First-principles data

PBEsol+SOC predicts that a Ta substitutional on Sn (TaSn) in SnSb$_{2}$Te$_{4}$ (space group R$\bar{3}$m, No. 166) (sublattice concentration 1/4) (remark: doubtful: the moment doesn't fit the electron count, so bands are partly filled on this k-mesh) has a cell spin magnetic moment of 1.935 μB, a highest spin moment of any atom of 0.955 μB and a maximum absolute local orbital moment of 0.403 μB.
r2SCAN predicts that the (11$\bar{2}$0) face of BaIrAlO$_{6}$ (space group P312, No. 149) (7.6 Å thick film) has an IP of 6.0 eV.
SevenNet-l3i5 (machine-learned potential) gives the neutral W vacancy (VW) (site 5 of 6) in TiTaW$_{14}$ (space group Cmmm, No. 65) (32 atoms per supercell, pure elements as reference) a formation energy E$_{f}$ of 3.4 eV.
LDA predicts that NiRhF$_{6}$ (space group R$\bar{3}$, No. 148) has a calculated band gap E$_{g}$ of 0.0 eV.
HISS predicts that N substituting for O (next to 1 Cu and 2 W) in CuGaW2O8 (space group C2/c) (1 in 32) has a calculated E$_{gap}$ (HOMO-LUMO) of 1.128 eV, a cell spin magnetic moment of 1 μB and a highest spin moment of any atom of 0.836 μB.
r2SCAN gives the (11-20) surface of Ge3SeTe2 (space group P3m1) (6.1 Å film) an electron affinity of 4.3 eV.
HISS predicts that a Te substitutional on Br (TeBr) in a sheet of CaOBr (sublattice concentration 1/8) has a calculated largest gap near E$_{F}$ of 1.619 eV, a calculated E$_{gap}$ (HOMO-LUMO) of 1.241 eV, a cell spin magnetic moment of 1 μB and a highest spin moment of any atom of 0.655 μB.
HSE06 gives the (11$\bar{2}$0) face of Al$_{5}$PSb$_{4}$ (space group R3m, No. 160) (6.4 Å thick film) a calculated band gap E$_{g}$ of 0.7 eV.
r2SCAN+SOC predicts that neutral Ru on the Al site (RuAl) (next to 5 Al, 5 Cu and 1 Ru) in RuCu$_{4}$Al$_{5}$ (space group Cm, No. 8) (30 atoms per supercell, pure elements as reference) (remark: doubtful: it includes the strain energy of another functional's geometry) has a formation energy E$_{f}$ of 1.7 eV.
PET-OMat-S (machine-learned potential) predicts that NbPd3 (space group P63/mmc) has an atomic volume of 16 A^3/atom. In the lab, NbPd3 (I4/mmm) shows a volume of 15.01 Å³/atom (diffraction).
PBEsol gives the (100) surface of CsCuCoS2 (space group I-4m2) (3.8 Å film) (remark: doubtful) a magnetization M of 0.2 Bohr magnetons per atom.
HSE06 gives the (010) face of WSi$_{3}$C$_{4}$ (space group Cm, No. 8) (7.7 Å thick film) (remark: doubtful: this k-mesh is coarse for a metal) a work function of 4.6 eV.
r2SCAN gives a Si substitutional on Al (SiAl) (site 3 of 3) in Sc$_{6}$InAl$_{5}$ (space group C2/m, No. 12) (sublattice concentration 1/10) a D(E) averaged from about 0.4 eV below to about 0.4 eV above E$_{F}$ of 0.593 states/eV per atom.
HSE06 gives the (101) face of WNi$_{3}$Zn$_{2}$ (space group P4/mmm, No. 123) (12.9 Å thick film) a D(E) averaged from about 0.2 eV below to about 0.2 eV above E$_{F}$ of 0.390 states/eV per atom.
HSE06 gives the (010) surface of Fe9Ge (space group C2/m) (4.0 Å film) a D(E) averaged from about 0.2 eV below to about 0.2 eV above E$_{F}$ of 0.259 states/eV per atom, a spin polarization near the Fermi level of 11.47 % and a highest spin moment of any atom of 3.267 μB.
PBEsol gives Sc$_{7}$Co$_{2}$Se$_{2}$ (space group Imm2, No. 44) a frequency of the lowest Γ-point optical mode (negative values denote imaginary frequencies) of 75.42 cm⁻¹.
r2SCAN predicts that the (11$\bar{2}$0) face of GdTlTe$_{2}$ (space group R$\bar{3}$m, No. 166) (8.8 Å thick film) has an IP of 4.8 eV.
AM05 predicts that La$_{4}$Se$_{3}$SO$_{4}$ (space group Cm, No. 8) (remark: doubtful: it includes the strain energy of another functional's geometry) has a mixing energy relative to LaSO and LaSeO in the Cmce structure of 3.595 meV atom⁻¹.
MACE-MPA-0 (machine-learned potential) predicts that the neutral Sr vacancy (VSr) in a sheet of SrGe$_{2}$As$_{2}$ (35 atoms per supercell, pure elements as reference) has a formation energy E$_{f}$ of 1.7 eV.
r2SCAN gives the neutral Pt vacancy (VPt) in pyrite-type PtP$_{2}$ (space group Pa$\bar{3}$, No. 205) (24 atoms per supercell) a mean outward displacement of first-shell atoms from the defect site of -0.053 Å and a largest displacement magnitude among host-lattice atoms of 0.057 Å.
WC predicts that the neutral vanadium vacancy (Vac$_\text{V}$) in V$_{2}$ZnN (space group P6$_{3}$/mmc, No. 194) (32 atoms per supercell, pure elements as reference) (remark: doubtful: it includes the strain energy of another functional's geometry) has a formation energy E$_{f}$ of 2.5 eV.
PET-OMat-S+D3(BJ) (machine-learned potential) predicts that neutral Zr on the Hf site (ZrHf) in Hf$_{2}$ZrS$_{4}$Se$_{2}$ (space group P$\bar{3}$m1, No. 164) (36 atoms per supercell, pure elements as reference) has a formation energy E$_{f}$ of 0.1 eV.
PBEsol predicts that a Zn substitutional on Si (ZnSi) in A15 W$_{3}$Si (space group Pm$\bar{3}$n, No. 223) (sublattice concentration 1/8) has a D(E) averaged from about 0.4 eV below to about 0.4 eV above E$_{F}$ of 0.427 states/eV per atom.
r2SCAN predicts that a Ga substitutional on Al (GaAl) (site 1 of 2) in InAl$_{3}$P$_{4}$ (space group P$\bar{4}$m2, No. 115) (sublattice concentration 1/12) has a lattice constant a of 3.944 Å, a c-axis length of 11.18 Å, a mean distance between the dopant and its 4 nearest neighbours of 2.381 Å and a per-atom volume change ΔV/V$_{0}$ of -0.058 %.